Crystal  Symmetry  Case  Functional  Remark  Result  measured
Ti2V3CrB2C4  Amm2  -  DFT (r2SCAN)  -  V/N 9.3 A^3/atom  -
tetragonal Ag$_2$SiTe$_4$Zn  I$\bar{4}$, #82  -  hybrid DFT (HSE06)  -  net magnetic moment μ 0.00 Bohr magnetons per atom  -
KPbBiTeO6  R-3  -  r2SCANh  -  heat of formation -1.34 eV/atom  -
tetragonal Cd$_3$Mg$_3$Se$_4$Te$_2$  P$\bar{4}$m2, #115  -  r2SCAN+rVV10  -  ρ$_{calc}$ 4.60 g cm⁻³; formation energy ΔE$_{cp}$ relative to the most competing phases 91 meV/atom; cohesive energy 3.03 eV/atom  -
triclinic Ge$_{16}$IrO$_{48}$Sn$_6$Ta  P1, #1  -  r2SCANh  -  calculated E$_g$ 2.08 eV  -
cubic pyrochlore lead pyrotantalate  -  (211)-oriented surface  r2SCAN+rVV10  -  ionisation energy 5.50 eV  -
cubic BeCo$_2$Si  Fm$\bar{3}$m, #225  -  DFT (r2SCAN)  -  heat of formation -0.49 eV/atom  -
monoclinic lithium potassium tungstate (KLiWO$_4$)  Cc, #9  -  DFT (r2SCAN)  -  electron self-trapping energy 1.05 eV; electron polaron level depth (E$_{CBM}$ − ε$_{pol}$) 2.54 eV; depth of the self-trapped electron level on W 2.54 eV  -
monoclinic ordered Ga$_{0.5}$Al$_{0.5}$BO$_3$  P2/c, #13  -  hybrid DFT (HSE06)  -  calculated E$_g$ 7.01 eV  -
LiAlSnSiN4  P21/c  -  DFT (r2SCAN)  -  G 94 GPa; Young's modulus E 236 GPa  -
cubic bismuth oxide (Bi$_2$O$_3$)  Fd$\bar{3}$m, #227  (111)-oriented surface  r2SCAN+rVV10  -  ionisation energy 6.02 eV  -
triclinic Ba$_4$Cd$_3$Mo$_4$O$_{24}$Sr$_5$  P$\bar{1}$, #2  -  DFT (r2SCAN)  -  V/N 14.4 A^3/atom  -
cubic AlCo$_4$Fe$_3$  Im$\bar{3}$m, #229  (100)-oriented surface  DFT (r2SCAN)  -  surface energy σ 2.94 J m⁻²  -
MgIn8  Immm  -  r2SCAN+rVV10  -  net magnetic moment μ 0.00 Bohr magnetons per atom  -
orthorhombic ScSi$_2$Y$_2$  Immm, #71  -  DFT (r2SCAN)  -  V/N 22.5 A^3/atom  -
KWO3  Pn-3  -  DFT (r2SCAN)  -  V/N 14.2 A^3/atom  -
monoclinic copper(I) selenide (Cu$_2$Se)  P2$_1$/c, #14  -  DFT (r2SCAN)  -  net magnetic moment μ 0.00 Bohr magnetons per atom  -
orthorhombic BaClH$_3$Mg  Pnma, #62  -  r2SCAN0  -  calculated E$_g$ (direct) 5.08 eV; ρ$_{calc}$ 3.05 g cm⁻³; formation energy ΔE$_{cp}$ relative to the most competing phases 91 meV/atom  -
trigonal Ba$_2$CaTe$_3$  P$\bar{3}$m1, #164  -  r2SCAN+rVV10  -  V/N 39.2 A^3/atom  -
NdOCl  P4/nmm  -  hybrid DFT (HSE06)  4f moments left out  net magnetic moment μ 0.00 Bohr magnetons per atom  -
fluorite-type mercuric fluoride  -  -  r2SCAN+rVV10  -  ρ$_{calc}$ 9.42 g cm⁻³; formation energy ΔE$_{cp}$ relative to the most competing phases 8 meV/atom; cohesive energy 2.49 eV/atom  cohesive energy = 2.25 eV per atom (heats of formation)
Al3SbTe3  Cm  (110) surface  r2SCAN+rVV10  -  surface energy σ 0.49 J m⁻²  -
tetragonal AsBa$_2$O$_3$RuSc  P4/nmm, #129  -  r2SCAN+rVV10  -  heat of formation -2.63 eV/atom  -
orthorhombic AsO$_5$Sb  P2$_1$2$_1$2$_1$, #19  -  r2SCAN+rVV10  -  bulk modulus K 66 GPa  -
Sr2Ta2O7  Cmc21  -  a learned potential, on slabs that it relaxed and DFT didn't  -  mean surface energy γ of the equilibrium morphology (slabs relaxed by ML force field, not by DFT) 1.03 J m⁻²; Wulff area fraction of the main facet family from slabs relaxed with a machine-learning potential but not with DFT 43 %; flatness of the Wulff construction from slabs optimized with a machine-learned interatomic potential and not with DFT 1.9; Wulff shape elongation (MLIP-relaxed slabs, no DFT relaxation) 1.18; equilibrium morphology sphericity (slabs optimised by ML potential, not by DFT) 0.84  -
ZnHf2N3  R3m  -  DFT (r2SCAN)  -  calculated E$_g$ 0.00 eV  -
hexagonal AcCsO$_2$  P6$_3$/mmc, #194  -  r2SCAN+rVV10  -  ρ$_{calc}$ 7.26 g cm⁻³; formation energy ΔE$_{cp}$ relative to the most competing phases -68 meV/atom; cohesive energy 5.38 eV/atom  -
orthorhombic CaO$_8$P$_2$Zr  Pnma, #62  -  DFT (r2SCAN)  -  heat of formation -3.07 eV/atom  -
tetragonal ordered Cs$_{1.5}$K$_{0.5}$AuBr  P4/mmm, #123  -  r2SCAN+rVV10  -  bulk modulus K 19 GPa  -
orthorhombic AuTi  Cmcm, #63  -  DFT (r2SCAN)  -  V/N 17.3 A^3/atom  AuTi (Pm-3m): volume = 17.23 Å³/atom (diffraction)
tetragonal Ru$_{10}$SrTa$_{19}$  P4/mmm, #123  -  DFT (r2SCAN)  -  ρ$_{calc}$ 14.85 g cm⁻³; formation energy ΔE$_{cp}$ relative to the most competing phases 85 meV/atom; cohesive energy 7.46 eV/atom; density of states at the Fermi level 0.67 per eV per atom  -
CsCl-type ReTi  -  (221)-oriented surface  DFT (r2SCAN)  -  workfunction 4.21 eV  -